Computed values

r²SCAN run on MgCuGe (P4/nmm) finished: mean atomic volume = 16.4 Å³ per atom
r²SCAN run on La3BN3 (P4/mmm, No. 123) finished: mean atomic volume = 16.5 Å³ per atom
r²SCAN run on ScPt2Ga7 (I4/mmm) finished: mean atomic volume = 17.3 Å³ per atom
r²SCAN run on Nb2Ta3Ti (Cmmm, No. 65) finished: mean atomic volume = 17.9 Å³ per atom
r²SCAN run on BaRh5P3 (Cmcm) finished: mean atomic volume = 16.4 Å³ per atom
r²SCAN run on Cs2AgAu (Amm2) finished: mean atomic volume = 42.0 Å³ per atom
r²SCAN run on NbAgS2 (P6_3/mmc, No. 194) finished: mean atomic volume = 19.1 Å³ per atom
r²SCAN run on Zn2Ni (Pnma, No. 62) finished: mean atomic volume = 12.3 Å³ per atom
r²SCAN run on Mg5Sb4 (Cmce, No. 64) finished: mean atomic volume = 24.9 Å³ per atom
r2SCAN+rVV10 run on CuRb2BrCl3 (Aea2, No. 41) finished: mean atomic volume = 28.5 Å³ per atom
r2SCAN+U run on TiURa2O6 (I4/mmm, No. 139) finished: mean atomic volume = 15.5 Å³ per atom
r²SCAN run on GaHf4PN2 (P-6m2, No. 187) finished: mean atomic volume = 15.0 Å³ per atom
r²SCAN run on MgCaSr (Pnma, No. 62) finished: mean atomic volume = 39.4 Å³ per atom
r²SCAN run on Ir3YSi2 (P6/mmm, No. 191) finished: mean atomic volume = 16.1 Å³ per atom
r²SCAN run on LaB2O4Br (P-1, No. 2) finished: mean atomic volume = 14.2 Å³ per atom
r²SCAN run on Ga3CuLa2 (Fmmm, No. 69) finished: mean atomic volume = 23.2 Å³ per atom
r²SCAN run on SnCo4Se8 (F-43m, No. 216) finished: mean atomic volume = 20.9 Å³ per atom
r²SCAN run on Cu5Sc4La (P4/mmm, No. 123) finished: mean atomic volume = 18.1 Å³ per atom
r2SCAN+rVV10 run on Bi2La6ON (Fm-3m, No. 225) finished: mean atomic volume = 26.1 Å³ per atom
r²SCAN run on SnCuTi4N2 (P-6m2, No. 187) finished: mean atomic volume = 13.3 Å³ per atom
r²SCAN run on BiTlLi4O6 (C2, No. 5) finished: mean atomic volume = 10.9 Å³ per atom
r2SCAN+rVV10 run on SiH2Br2 (Fdd2, No. 43) finished: mean atomic volume = 22.9 Å³ per atom
r²SCAN run on RhCa2H5 (I4mm, No. 107) finished: mean atomic volume = 11.6 Å³ per atom
r2SCAN+rVV10 run on Tl3Cd2I7 (Pbam) finished: mean atomic volume = 37.9 Å³ per atom
r²SCAN run on HfTaN (C2/m) finished: mean atomic volume = 14.3 Å³ per atom
r2SCAN+rVV10 run on MgCu2SbSe4 (I-42m, No. 121) finished: mean atomic volume = 24.4 Å³ per atom
r2SCAN+rVV10 run on P5N5Br10 (P-1) finished: mean atomic volume = 25.5 Å³ per atom [measured: volume = 25.67 Å³/atom (diffraction)]
r²SCAN run on Zn3CoSc6 (P2_1/m, No. 11) finished: mean atomic volume = 19.0 Å³ per atom
r²SCAN run on Ru2CoHf3 (P4/mmm, No. 123) finished: mean atomic volume = 16.6 Å³ per atom
r²SCAN run on AlInMgF6 (P312, No. 149) finished: mean atomic volume = 15.1 Å³ per atom
r²SCAN run on Sn2Co (C2/m, No. 12) finished: mean atomic volume = 20.4 Å³ per atom [measured: Sn2Co (I4/mcm): volume = 18.42 Å³/atom (diffraction)]
r²SCAN run on Al4GaAu3Ba2 (P-4m2, No. 115) finished: mean atomic volume = 22.7 Å³ per atom